Simulation summary

Compound; Symmetry; Case; Method; Volume [Å³/atom]; measured
ZnAlSbTe; R3m, no. 160; -; DFT-PBEsol; 28.6; -
NaAgS; Cmme; -; MACE-MPA-0 (machine-learned potential); 25.0; -
ZrSn₂S₄Se₂; P3m1, no. 156; -3% uniaxial strain along [11-20]; rVV10; 24.1; -
LaNiAgGa; R3m, no. 160; -; r2SCAN+rVV10; 20.2; -
Cu₃Sn; P6₃/mmc, no. 194; -1% biaxial strain in the (0001) plane; DFT (LDA); 13.3; unstrained Cu3Sn (Cmcm): volume 14.27 Å³/atom (293 K, diffraction)
beta-ZrSi; -; -1.2% uniaxial strain along [010]; r2SCAN+SOC; 17.5; unstrained ZrSi (Cmcm): volume 17.49 Å³/atom (diffraction)
Cs2MgI2Cl2; I4/mmm; -; PET-MAD-S 1.6 (machine-learned potential); 37.2; -
LiThNSe; R-3m; -; PET-MAD-S 1.6 (machine-learned potential); 19.0; -
InGa₂AlAsP₃; Cm, no. 8; -; DFT-PBEsol; 22.0; -
La₂Ge₂Se; R-3m, no. 166; -; DFT-HSE06; 25.8; -
RbLiGa₂S₄; I-4, no. 82; +3% biaxial strain in the (100) plane; DFT-r2SCAN; 24.7; -
BeCdO2; I-42d; at 3 GPa; CHGNet 0.3.0 (machine-learned potential); 10.5; -
Zr₃InB; Pm-3m, no. 221; -; r2SCAN+SOC; 20.2; -
TiF₂; R3m, no. 160; -; HSE06+D3; 11.5; TiF2 (Fm-3m): volume 11.42 Å³/atom (diffraction)
Al₄P₂AsSb; Amm2, no. 38; -; DFT-PBEsol; 23.0; -
rock-salt CdS; -; +1% biaxial strain in the (111) plane; DFT-r2SCAN; 20.6; unstrained CdS (F-43m): volume 24.81 Å³/atom (diffraction)
MgCd₃Te₄; P3m1, no. 156; -; TM; 34.1; -
CdSnBr₆; R-3, no. 148; -; DFT-HSE06; 30.6; -
MgHg₂ZnTeS₃; Cm, no. 8; -; DFT-PBEsol; 25.1; -
InGa₃PSb₃; Pmm2, no. 25; -; PET-OMat-S (machine-learned potential); 29.1; -
Pb₃STe₂; I4/mmm, no. 139; -; DFT-PBEsol; 31.0; -
Ba₄TeSe₃; R-3m, no. 166; -; DFT-r2SCAN; 38.4; -
D022 NbAl₃; I4/mmm, no. 139; -0.5% uniaxial strain along [100]; DFT-r2SCAN; 15.7; -
MnCoPtNi; Pmmm, no. 47; -0.75% biaxial strain in the (001) plane; DFT-HSE06; 13.6; -